First-principles data

| Crystal | Symmetry | measured | Functional | Bulk elastic modulus [GPa] |
|---|---|---|---|---|
| ScNbO4 | C2/m | - | DFT-PBEsol | 164 |
| LaN9Ti6 | P-31m, #162 | - | DFT-r2SCAN | 175 |
| AuTa2W | Fm-3m, #225 | - | DFT-r2SCAN | 235 |
| BaYO2 | P63/mmc | - | r²SCAN+rVV10 | 94 |
| Ir2VO6 | P42/mnm | - | DFT-r2SCAN | 283 |
| PtSnGe | F-43m | - | DFT-r2SCAN | 116 |
| O11Zr27 | P321, #150 | - | DFT-r2SCAN | 148 |
| AlF12LiSn2 | P-31c, #163 | - | DFT-r2SCAN | 32 |
| O40SiTi16V7 | P-1, #2 | - | r²SCAN+U | 191 |
| Hf2N2Te | P6_3/mmc, #194 | - | DFT-r2SCAN | 151 |
| Ga2Hf6Ir | P-62m, #189 | - | DFT-r2SCAN | 129 |
| Ba3Ir2O9Sn | P6_3/mmc, #194 | - | DFT-r2SCAN | 146 |
| CaGeO3 | C2/c, #15 | CaGeO3 (orthorhombic perovskite, Pnma): bulk modulus = 194 GPa (single crystal, high-pressure single-crystal X-ray diffraction) | DFT-r2SCAN | 95 |
| La4Ni3 | I-43d, #220 | - | DFT-PBEsol | 55 |
| Be3N3Ta | P-6m2, #187 | - | DFT-r2SCAN | 258 |
| CScY | R3, #146 | - | DFT-r2SCAN | 74 |